When Re3B (Cmcm, orthorhombic) (at 3 GPa) is calculated with PET-OMat-S (machine-learned potential), the mean atomic volume is 12.5 Å³ per atom. Experimentally, Re3B (Cmcm) at ambient pressure has a volume of 12.21 Å³/atom (diffraction). When SnGe3O8 (C2/m) (-0.5% biaxial strain in the (001) plane) is calculated with GGA-PBE, the mean atomic volume is 10.4 Å³ per atom. When Zn2SeTe (P3m1, trigonal) is calculated with GGA-PBE, the mean atomic volume is 26.4 Å³ per atom. We ran GGA-PBE on IrCo2Ni (P4/mmm) (at 4 GPa) and found that its mean atomic volume is 11.7 Å³ per atom.